Computed values

formula; space group; system; functional; remark; result; expt.
Hf2RuRh; P4/mmm, tetragonal; (3+3) SL; MS-PBEl; doubtful: the cells may differ in a second way, such as a distortion that only some of them made, so their differences needn't come from the stated change; density of states within about 0.4 eV of the Fermi level 0.586 states/eV per atom; -
SrPbBr; R-3m, rhombohedral; -; PBEsol; doubtful; lattice constant c 30.08 Å; -
CsRbAgCuTe2; P-6m2, hexagonal; (2+2) SL; r2SCAN; -; volume 34.5 Å³/atom; -
hcp aluminum; P6_3/mmc, hexagonal; -; PBEsol; -; bulk modulus 79 GPa; Al (Fm-3m): bulk modulus = 70 GPa (typical value)
MoAsP; Pmc2_1, orthorhombic; (1+1) SL; r2SCAN; -; density of states within about 0.4 eV of the Fermi level 0.201 states/eV per atom; -
IrCoGe; P4/nmm; -; PBEsol; -; "density of states within about 0.4 eV of the Fermi level 1.104 states/eV per atom; spin polarisation near the Fermi level -28.68 %; largest spin moment on one atom 0.843 μB"; -
Na2SrSeS; P-3m1, trigonal; (2+2) SL; r2SCAN; -; volume 26.1 Å³/atom; -
orthorhombic PdSn; -; -; HSE06; -; volume 19.3 Å³/atom; volume = 18.74 Å³/atom (diffraction)
SrNiPdGaSi; P4/nmm, tetragonal; (1+1) SL; MS-B86bl; -; density of states within about 0.4 eV of the Fermi level 0.548 states/eV per atom; -
FeNi2W; P4/mmm; -; LDA; -; density of states within about 0.4 eV of the Fermi level 0.752 states/eV per atom; -
Mo3W3Si2; R32; 1 + 1 superlattice; PBEsol; -; "transverse speed of sound in a polycrystal 3.357 km/s; elastic Debye temperature 456.4 K"; -
Sr4Pt2AuZn; P-6m2, hexagonal; -; PBEsol; -; density of states within about 0.4 eV of the Fermi level 0.608 states/eV per atom; -
AgCu2I2Br2; Cmm2, orthorhombic; (1+1) SL; r2SCAN; -; "density 5.175 g/cm³; mean distance to the nearest neighbour 2.512 Å; lattice constant a 8.040 Å; lattice constant b 8.275 Å; lattice constant c 6.256 Å; mean distance from I to its 3 nearest neighbours 2.642 Å"; -
Ta3Ti3WIr5; Cmm2, orthorhombic; (1+1) SL; SevenNet-0 (machine-learned potential); doubtful: it relaxed to a cell whose proportions differ from the given one's by over 8%; bulk modulus 217 GPa; -
Pt2AuIn; I4/mmm, tetragonal; -; SevenNet-l3i5 (machine-learned potential); -; "shear modulus (Hill average) 30.99 GPa; Young's modulus (Hill average) 87.86 GPa; elastic constant C11 201.9 GPa; elastic constant C12 153.9 GPa; elastic constant C13 167.6 GPa; elastic constant C33 226.5 GPa"; -
AlAg; P-6m2, hexagonal; (1+1) SL; LDA; -; elastic Debye temperature 307.9 K; -
TaWAs2; P2_1/c, monoclinic; (2+2) SL; HSE06; -; density of states within about 0.4 eV of the Fermi level 0.304 states/eV per atom; -
Ta2NiRh; P2/m, monoclinic; (4+4) SL; r2SCAN+rVV10; -; density of states within about 0.4 eV of the Fermi level 0.887 states/eV per atom; -
ZrTl6; Fm-3m; -; r2SCAN; -; formation energy 0.07 eV/atom; -
GaPO4 (gallium phosphate); I-4, tetragonal; -; DSH; -; "onset of strong absorption (10 per μm) 11.03 eV; reflectance at 589 nm 3.103 %; refractive index at 589 nm 1.428; extinction coefficient at 589 nm 0.000; refractive index at 193 nm 1.484; extinction coefficient at 193 nm 0.000"; GaPO4 (quartz type, P3121): refractive index = 1.603 (at 589 nm)
TiNbPd4Al2; P-6m2; 1 + 1 superlattice; optB88-vdW; -; calculated band gap 0.00 eV; -
BaSrFe2Co2P4; C222, orthorhombic; (1+1) SL; r2SCAN; -; density of states within about 0.4 eV of the Fermi level 0.434 states/eV per atom; -
Ir3Sn; Pm-3m, cubic; -; LDA; doubtful: it includes the strain energy of another functional's geometry; formation energy 0.08 eV/atom; -
CrRu2Ga2; I4/mmm; -; PBEsol+DMFT; -; "largest lasting moment of a d shell in the paramagnet 2.212 μB; largest instantaneous moment of a d shell 2.868 μB"; -